Simulation summary

zircon lutetium orthovanadate, yttrium-for-lutetium substitution (Y_Lu), 1 of 6 replaced
functional: HSE
calculated widest gap near the Fermi level: 4.481 eV
calculated gap between filled and empty levels: 4.481 eV
lab value: undoped LuVO4 (I41/amd): band gap = 3.87 eV (luminescence excitation spectra)